Simulation summary

r2SCAN+rVV10 run on HfMo2N2 [Immm, orthorhombic] finished: cell volume per atom = 11.9 Å³ per atom
SevenNet-0 (machine-learned potential) run on ZrTi2TaN4 [P2/m, monoclinic] finished: cell volume per atom = 10.6 Å³ per atom
DFT-HSE06 run on Sr6Se3TeS2 [C2/m] finished: cell volume per atom = 30.8 Å³ per atom
DFT-PBEsol run on ordered Cs0.25K0.25Rb0.5MgAs [I4mm, tetragonal] finished: cell volume per atom = 28.3 Å³ per atom
DFT-PBEsol run on rubidium niobate [R3m, rhombohedral] finished: cell volume per atom = 13.4 Å³ per atom [experiment: RbNbO3 (P-1): volume = 17.27 Å³/atom (diffraction)]
PET-OMat-S (machine-learned potential) run on Sr2CdAsSb [Cmc2_1, orthorhombic], (010) in-plane biaxial strain of +1% finished: cell volume per atom = 32.5 Å³ per atom
PET-OMat-S (machine-learned potential) run on delta-AuSn [P6_3/mmc, hexagonal], under uniaxial strain of +0.5% in the [11-20] direction finished: cell volume per atom = 23.9 Å³ per atom [experiment: unstrained AuSn (P63/mmc): volume = 22.35 Å³/atom (diffraction)]
rVV10 run on PtTe [R-3m], +2.4% uniaxial strain along [1-100] finished: cell volume per atom = 24.5 Å³ per atom [experiment: unstrained PtTe (R-3m): volume = 22.65 Å³/atom (diffraction)]
B1WC run on molybdenum dinitride [P-6m2, hexagonal], (0001) in-plane biaxial strain of -3% finished: cell volume per atom = 8.8 Å³ per atom
r2SCAN+D3(BJ) run on AlGaTe3 [Cmc2_1, orthorhombic] finished: cell volume per atom = 29.3 Å³ per atom
DFT-PBEsol run on chalcopyrite MgSiAs2 [I-42d] finished: cell volume per atom = 23.4 Å³ per atom
rVV10 run on TeSe3O8 [Ama2, orthorhombic] finished: cell volume per atom = 15.5 Å³ per atom
DFT-HSE06 run on K2LiSb [R3m, rhombohedral] finished: cell volume per atom = 34.3 Å³ per atom
DFT-PBEsol run on V5Ni [Cmmm, orthorhombic] finished: cell volume per atom = 12.4 Å³ per atom
PET-OMAD-S (machine-learned potential) run on ordered ZrTa0.5Nb0.5O4F [P2, monoclinic], (001) in-plane biaxial strain of +0.75% finished: cell volume per atom = 13.3 Å³ per atom
OFR2 run on ordered Mg0.5Zn0.25Cd0.25Te [Pm, monoclinic], (001) in-plane biaxial strain of -2.4% finished: cell volume per atom = 31.1 Å³ per atom
DFT-PBEsol run on ordered In0.25Ga0.25Al0.5P [P3m1, trigonal] finished: cell volume per atom = 21.5 Å³ per atom
DFT-PBEsol run on barium disulfide [Immm, orthorhombic] finished: cell volume per atom = 29.2 Å³ per atom [experiment: BaS2 (C2/c): volume = 29.04 Å³/atom (diffraction)]
DFT-r2SCAN run on Hg6SeTe5 [Pmm2, orthorhombic] finished: cell volume per atom = 34.5 Å³ per atom
DFT-PBEsol run on NbFeNiGa [I-4m2, tetragonal] finished: cell volume per atom = 12.9 Å³ per atom
DFT-r2SCAN run on ordered Zr0.5Ti0.5CoCuIn [P-4m2, tetragonal], (110) in-plane biaxial strain of -1.6% finished: cell volume per atom = 14.8 Å³ per atom
DFT-PBEsol run on ordered Sn0.25Ge0.25Si0.5O2 [C2/m, monoclinic] finished: cell volume per atom = 9.3 Å³ per atom
DFT (LDA) run on LaSeCl [Pmmn] finished: cell volume per atom = 27.9 Å³ per atom
r2SCAN+D3(BJ)-ATM run on ordered Cs0.5Rb1.5Se [P-4m2, tetragonal] finished: cell volume per atom = 44.3 Å³ per atom
DFT (LDA) run on zirconium tetrachloride [I-42m, tetragonal], external pressure of 8 GPa finished: cell volume per atom = 21.3 Å³ per atom [experiment: ZrCl4 (P2/c) at ambient pressure: volume = 27.82 Å³/atom (diffraction)]
GAM run on Pd5AgS [P4/mmm, tetragonal] finished: cell volume per atom = 16.6 Å³ per atom
DFT-r2SCAN run on Na5CuSbAs [R3m, rhombohedral] finished: cell volume per atom = 24.4 Å³ per atom
DFT-HSE06 run on B2 VRu [Pm-3m], -2% biaxial strain in the (111) plane finished: cell volume per atom = 12.9 Å³ per atom [experiment: unstrained VRu (Pm-3m): volume = 13.37 Å³/atom (diffraction)]
DFT-HSE06 run on CaMgPtGaO6 [R3, rhombohedral] finished: cell volume per atom = 10.8 Å³ per atom
r2SCAN+SOC run on CoPd3Si8 [Cmmm, orthorhombic] finished: cell volume per atom = 14.9 Å³ per atom
DFT-HSE06 run on FeCo2Ga [Fm-3m], +2.4% biaxial strain in the (001) plane finished: cell volume per atom = 12.5 Å³ per atom [experiment: unstrained FeCo2Ga (Fm-3m): volume = 11.80 Å³/atom (diffraction)]
OFR2 run on SrAlO3 [Pm-3m, cubic] finished: cell volume per atom = 10.9 Å³ per atom